First-principles data

MgGa₂S₄ (No. 15) (r2SCAN-optimized structure) was studied in r2SCAN with independent particles and HSE06's gap, at long wavelengths, where its refractive index equals 2.28 and its birefringence equals 0.0556.
Experiment gives ZnSiAs2 (I-42d) a refractive index of 3.1 (experimental value quoted from a compilation). Within LDA, chalcopyrite ZnSiAs2 (I-42d) (remark: of the electrons alone, at long wavelengths) is found to have a refractive index of 3.60 and a birefringence of 0.0432.
As measured, AgI (F-43m) has a refractive index of 2.22 (sphalerite, at 589 nm). As measured, AgI (iodyrite, P63mc) has a size of the birefringence of 0.01 (single crystal, at 589 nm). Within RPBE, AgI (No. 216) (remark: of the electrons alone, at long wavelengths) is found to have a refractive index of 2.16 and a birefringence of 0.000.
As measured, KBr (Fm-3m) has a refractive index of 1.5599 (at 589.3 nm, 293 K). rock-salt KBr (No. 225) was studied in r2SCAN+rVV10 (remark: of the electrons alone, at long wavelengths), where its refractive index equals 1.58 and its birefringence equals 0.000.
In the lab, LiMnPO4 (Pnma) shows a refractive index of 1.673 (lithiophilite, olivine type, at 589 nm, middle principal value, natural mineral) and a size of the birefringence of 0.014 (lithiophilite, at 589 nm, approximate maximum birefringence). Within PBE+U, lithiophilite (LiMnPO₄) (remark: of the electrons alone, at long wavelengths) is found to have a refractive index of 1.72 and a birefringence of 0.0198.
Experimentally, AgCl (Fm-3m) has a refractive index of 2 (rounded). rock-salt AgCl (r2SCAN-optimized structure) was studied in r2SCAN with independent particles and HSE06's gap, at 589 nm, where its refractive index equals 2.13 and its birefringence equals 0.000.
Within HSEsol, double perovskite Ba₂MgWO₆ (No. 225) (remark: of the electrons alone, at long wavelengths) is found to have a refractive index of 2.02 and a birefringence of 0.000.
α-NbO₂ (No. 88) was studied in LDA (remark: of the electrons alone, at long wavelengths), where its refractive index equals 3.94 and its birefringence equals 0.289.
When CsCl (Pm-3m) is measured, the refractive index is 1.642 (8-coordinated Cs, at 589 nm). Within HSE06, α-CsCl (Pm-3m) (on the r2SCAN+rVV10 structure) (remark: on the structure from r²SCAN+rVV10, of the electrons alone, at long wavelengths) is found to have a refractive index of 1.66 and a birefringence of 0.000.
Within r2SCAN with independent particles and HSE06's gap, at long wavelengths, Eu₂W₃O₁₂ (No. 15) (r2SCAN-optimized structure) is found to have a refractive index of 1.98 and a birefringence of 0.0632.
In experiments on CaSe (Fm-3m), the refractive index is 2.274 (B1, at 589 nm). Within r2SCAN+rVV10, rock-salt CaSe (remark: of the electrons alone, at long wavelengths) is found to have a refractive index of 2.26 and a birefringence of 0.000.
Within HSE06+D3, triclinic ZnMoO₄ (remark: D3 may have made this false; of the electrons alone, at long wavelengths) is found to have a refractive index of 1.82 and a birefringence of 0.0495.